Calculated properties

r²SCAN+U predicts that FeV₃P₆O₂₄ (space group #146) has a ρ_calc of 3.01 g/cm³ and a signed distance to the hull of all other phases (positive above) of 38 meV atom⁻¹. Ziman's formula (on r²SCAN's electron-phonon coupling, with PBEsol's spin-orbit correction) gives Y2SnSe (space group Cmcm) a temperature coefficient of the phonon-limited resistivity at room temperature (r2SCAN, with any spin-orbit correction) of 0.351 % per K. Eliashberg theory (on r²SCAN's linear response, with PBEsol's spin-orbit correction) predicts that AlPdLu (space group #189) has a γ (r2SCAN, with SOC correction if any) of 5.81 mJ/(mol K²), an anisotropic Migdal–Eliashberg critical temperature T_c (r²SCAN, SOC-corrected where applicable) of 0.6 K, an EPC constant λ of 0.46, an isotropic Eliashberg T_c of 0.5 K, a London penetration depth λ_L in the clean limit of 51 nm and an intrinsic coherence length ξ_0 (r²SCAN, SOC-corrected where applicable) of 1039 nm. HSE06 predicts that HfMgO₃ (space group #148) has a calculated smallest direct gap of 6.80 eV, a ρ_calc of 7.25 g/cm³ and a signed distance to the hull of all other phases (positive above) of 55 meV atom⁻¹. HSE06 gives Rb7O2Br3 (space group I4/mmm) a calculated smallest direct gap of 1.70 eV. HSE06 gives TaInSr₂O₆ (space group #87) a calculated energy gap of 5.9 eV. As measured, TaInSr2O6 (P21/c) has a band gap of 3.84 eV (powder, diffuse reflectance). r²SCAN0 predicts that NbHoBa₂O₆ (space group #225) has a V/N of 15 Å³ per atom. DD-r²SCANH with spin-orbit coupling gives Sn₃Ca₂O₈ (space group #12) a calculated energy gap of 5.8 eV. r²SCAN gives Cd₇Ag (space group #225) a V/N of 21 Å³ per atom. HSE06 gives Bi₃AsS₃ (space group #11) (remark: without spin-orbit coupling) a calculated energy gap of 0.7 eV. r²SCAN predicts that Sn₃Zn₂O₈ (space group #212) has a V/N of 12 Å³ per atom. HSE06, intrinsic part, bands filled at 300 K gives KPdP (space group P213) a spin Hall conductivity (HSE06) of 281 ħ/e S/cm and a HSE06 spin Hall conductivity with spin polarization parallel to the spin current of 15 ħ/e S/cm. GGA-PBEsol gives the (10-11) surface of TaGe2 (space group P6222) a surface energy of 1.6 J m-2. HSE06 predicts that ZrHfSeS₅ (space group #6) has a calculated energy gap of 1.6 eV. r²SCAN predicts that Nb3Bi (space group Pm-3n) has a v_F (rms) of 3.13 10⁵ m/s, a plasma frequency along the a axis of 2.13 eV, a Drude plasma frequency for E ∥ b of 2.13 eV and an ω_p,c of 2.13 eV. G0W0 from r²SCAN predicts that TiZr₂N (space group #194) has an inelastic lifetime τ of 2 eV electrons in the G0W0 approximation of 3.0 fs, a single-shot GW inelastic MFP of excited electrons at 2 eV of 1.0 nm, a single-shot GW inelastic MFP of excited electrons at 5 eV of 0.47 nm, a G0W0 quasiparticle lifetime of holes 2 eV below the Fermi level of 1.9 fs and a hole IMFP at 2 eV (G0W0) of 0.5 nm. r²SCAN predicts that NiMgF₆ (space group #225) has a net magnetic moment μ of 0.0 μB per atom. r²SCAN gives GaHf₂Si (space group #11) a bulk modulus B of 145 GPa. r²SCAN+rVV10, without spin-orbit coupling, over all directions gives Al₅As₃S₃ (space group #25) a conduction-band effective mass of 0.38 m0. r²SCAN gives Mg₂Si₂Sb₃P (space group #5) a formation energy per atom of -0.2 eV atom⁻¹. r²SCAN gives the (102) surface of Ag2NiF6 (space group P42/mnm) a work function φ of 6.8 eV. r²SCAN gives Ca3Ga4 (space group Immm) a ρ_calc of 3.83 g/cm³, a signed distance to the hull of all other phases (positive above) of 12 meV atom⁻¹, an atomisation energy per atom of 3.07 eV atom⁻¹ and a DOS(E_F) of 0.53 per eV per atom. r²SCAN gives Bi₁₂SbO₂₀ (space group #197) a net magnetic moment μ of 0.0 μB per atom. r²SCAN+rVV10 gives the (101) facet of In₄As₃Te (space group #121) a surface energy of 0.5 J m-2. r²SCAN predicts that AlGaZnTe₄ (space group #82) has a net magnetic moment μ of 0.0 μB per atom. r²SCAN gives MoHfN₂ (space group #62) a ρ_calc of 11.59 g/cm³, a signed distance to the hull of all other phases (positive above) of 17 meV atom⁻¹, an atomisation energy per atom of 6.65 eV atom⁻¹ and a DOS(E_F) of 0.25 per eV per atom. the Boltzmann equation for a metal (r²SCAN, scaled by Ziman's formula, with PBEsol's spin-orbit correction) gives PdPt₂Si (space group #63) a phonon-limited resistivity at 77 K from the Ziman formula (r2SCAN, including any spin-orbit correction) of 3.71 micro-ohm cm. r²SCANh, of the electrons alone, at long wavelengths predicts that AlIn₂N₃ (space group #36) has a double refraction of 0.022 and an index of refraction of 2.385. r²SCAN predicts that Rh₄Mn (space group #87) has a G of 124 GPa and a Young's modulus of elasticity of 315 GPa. Boltzmann equation in r²SCAN+rVV10 gives chalcopyrite GaLiTe₂ a fraction of the phonon thermal conductivity carried by interband tunneling at room temperature (r2SCAN BTE) of 1.42 %, a κ_L,max/κ_L,min at room temperature (r2SCAN, BTE) of 1.36, a lowest directional κ_L at room temperature (r2SCAN, phonon BTE) of 5.28 W/m-K, a mean fractional phonon linewidth at room temperature from r²SCAN Boltzmann transport calculations of 1.01 % and an average lattice thermal conductivity at room temperature (r2SCAN+rVV10) of 5.91 W/m-K. r²SCAN+rVV10 gives rhombohedral Sb₂Te₃ (space group #166) a V/N of 33 Å³ per atom. When Sb2Te3 (R-3m) is measured, the volume is 31.24 Å³/atom (diffraction). r²SCAN, with independent particles predicts that Pd₄La₃Ge₄ (space group #71) has an imaginary part of the film's refractive index at 248 nm of 1.96 and a film refractive index at 248 nm of 2.03.